At the HSEsol level, K3SbSe4 (R3c) shows an E_form of -0.96 eV/atom. At the first-order quasi-harmonic phonons in HSE06 (with r²SCAN's k-mesh correction) level, wolframite-type ScNbO₄ (P2/c, #13) shows a HSE06 volume at room temperature including vibrational effects of 11.66 Å³/atom and an absolute ratio of negative- to positive-Grüneisen mode contributions to thermal expansion at room temperature (HSE06) of 5 %. At the DFT-HSE06 level, tetragonal CuZn₂GaS₄ (I4̄, #82) shows a magnetization M of 0.00 μB per atom. At the full matrix elements in PBEsol, on HSE06's bands level, rhombohedral CaHgO₂ (R3̄m, #166) (remark: not converged) shows a μe from full e–ph matrix elements of 50 cm2/V·s. According to DFT-r2SCAN, hexagonal Ni₅Si₃ (P6₃/mcm, #193) has a bulk modulus B0 of 188 GPa. At the r²SCAN's bands fitted to HSE06's (with spin-orbit coupling) level, rhombohedral Rh₂Sn₃S₃ (R3̄, #148) shows an input bandgap (HSE06+SOC) of 1.01 eV. According to DFT-r2SCAN, NiO (Fm-3m) has a ρ_calc of 6.88 g/cc, an energy relative to competing phases of -60 meV/atom and an E_coh of 4.91 eV/atom. Experiment gives it a density of 6.8 g/cm³ (NaCl type, pycnometry) and a cohesive energy of 915 kJ/mol, or 4.74 eV per atom (heats of formation). At the DFT-HSE06 level, ZnSnN2 (P3m1) shows an atomic volume of 12.1 Å³/atom. According to DFT-r2SCAN, monoclinic Sn₂O(PO₄)₂ (C2/m, #12) has a computed band gap Eg of 3.21 eV. At the r²SCAN, with independent particles level, hexagonal CaNi₂Zn₃ (P6/mmm, #191) shows a k_film(248 nm) of 1.77 and an optical constant n of the film at a wavelength of 248 nm of 1.21. At the r²SCAN+rVV10 level, ferroelectric LiTaO₃ shows an E_form of -2.98 eV/atom. In experiments on it, the formation enthalpy is -1416 kJ/mol (rhombohedral, powder, 298 K, oxide melt solution calorimetry with thermochemical cycle). According to Boltzmann equation in r²SCAN+U, triclinic Gd₃CuO₆ (P1̄, #2) (temperature: 300) (remark: without scattering by spins) has an average lattice thermal conductivity at room temperature (r2SCAN+U) of 3.65 W/m-K, a smallest principal value of the lattice thermal conductivity tensor at room temperature from the Boltzmann transport equation with r²SCAN+U of 3.06 W/m-K and a r2SCAN+U Boltzmann-transport phonon thermal conductivity anisotropy factor (highest/lowest direction) at room temperature of 1.32. At the DFT-r2SCAN level, the (311̄) monoclinic Dy₃Sc₂S₇ surface (C2/m, #12) shows a surface energy per unit area of 0.67 J m-2. According to DFT-HSE06, cubic SrLa₂O₄ (Fd3̄m, #227) has a 300 K lattice thermal conductivity (LTC) along a from the Peierls–Boltzmann equation using HSE06 of 7.83 W/m-K, a κph,b (300 K, HSE06 BTE) of 7.83 W/m-K, a lattice thermal conductivity along the c axis at room temperature (BTE, HSE06) of 7.83 W/m-K, a phonon mean free path at 50% cumulative lattice thermal conductivity at room temperature (BTE, HSE06) of 96.5 nm, a HSE06-BTE average κ_lat at room temperature with no isotope scattering of 7.84 W/m-K and a proportion of heat-carrying phonon scattering due to 4-phonon interactions at room temperature (Peierls-Boltzmann equation, HSE06 hybrid functional) of 4.7 %. According to HSEsol, tetragonal Ga₂SbP (P4̄m2, #115) (remark: without LO-TO splitting) has a highest phonon wavenumber at q = 0 (without LO–TO splitting) of 339 1/cm. According to r²SCAN+rVV10, orthorhombic N₂S₃O (P2₁2₁2₁, #19) has an E_form of 0.12 eV/atom. At the DFT-r2SCAN level, the (130) orthorhombic MgRh₂P surface (Cmcm, #63) shows a surface energy per unit area of 1.23 J m-2. At the DFT-r2SCAN level, the (103) triclinic Mn₄Al₁₁ surface shows a surface energy per unit area of 1.54 J m-2. According to DFT-r2SCAN, Mn3Se2S4 (P3m1) (remark: the magnetic order is undecided) has a maximum local magnetic moment of 3.10 μ_B, a volume magnetization μ0M of 0.57 T, a magnitude of the spin polarisation of the Fermi-level density of states of 94 % and an energy of the lowest non-ferromagnetic order relative to the ferromagnetic state of 1 meV per magnetic atom. According to DFT-r2SCAN, rhombohedral UZrC₂ (R3̄m, #166) has a modulus of elasticity in shear of 118 GPa and a tensile modulus of 287 GPa. At the AMSET without the carriers' screening of phonons (r²SCAN's bands fitted to HSE06's, with spin-orbit coupling) level, tetragonal CuMg₂InSe₄ (I4̄2m, #121) (temperature: 600, bands: hse06, carriers: holes, doping: 19) shows a Seebeck coefficient calculated with AMSET at 600 K and a hole concentration of 10¹⁹ cm⁻³ of 477 uV/K, an AMSET-calculated p-type power factor maximized over carrier concentration at 600 K of 11.1 μW/(cm K²), a p-type PF_max (AMSET, best axis, 600 K) of 12.7 μW/(cm K²), a thermoelectric power factor (PF) anisotropy ratio, best/worst axis, with hole doping optimized for the best axis (AMSET, T = 600 K) of 1.6 and a maximum p-type thermoelectric figure of merit at 600 K (assumed κL) of 0.50. At the DFT-r2SCAN level, monoclinic Pd₈Ge₂Si (C2/m, #12) shows a computed band gap Eg of 0.00 eV. According to DFT-r2SCAN, TaMnPd6 (P4/mmm) has a magnetization M of 0.00 μB per atom. At the r²SCAN+rVV10 level, stannite Ag₂ZnGeS₄ shows a ρ_calc of 4.74 g/cc, an energy relative to competing phases of 30 meV/atom and an E_coh of 3.49 eV/atom. As measured, Ag2ZnGeS4 (tetragonal) has a density of 4.6799 g/cm³ (calculated from X-ray cell). At the DFT-r2SCAN level, the (105) tetragonal ThRu₂Si₂ surface (I4/mmm, #139) shows a work function φ of 3.63 eV. According to DFT-r2SCAN, orthorhombic Ti₃MoRh (Cmcm, #63) has a ρ_calc of 7.34 g/cc, an energy relative to competing phases of 6 meV/atom, an E_coh of 5.47 eV/atom and a total density of states (TDOS) at EF of 0.72 per eV per atom. At the DFT-HSE06 level, hexagonal LuInO₃ (P6₃cm, #185) (temperature: 300) shows a lattice thermal conductivity along the c axis at room temperature (BTE, HSE06) of 9.62 W/m-K. According to DFT-r2SCAN, Ag2ICl2 (Immm) has a magnetization M of 0.00 μB per atom. According to perturbation theory (r²SCAN), monoclinic RbAuS₃ (C2/c, #15) has a clamped-ion permittivity ε∞ used for AMSET transport calculations of 5.0. According to linear response in PBEsol, monoclinic Sc₃Se₂S₂ (C2/m, #12) has an electron-phonon coupling constant λ of 0.28. According to DFT-HSE06, Li5NbO5 (C2/m) has an atomic volume of 9.6 Å³/atom. At the DFT-r2SCAN level, rhombohedral Ba₄SrO₅ (R3̄m, #166) shows an atomic volume of 20.4 Å³/atom.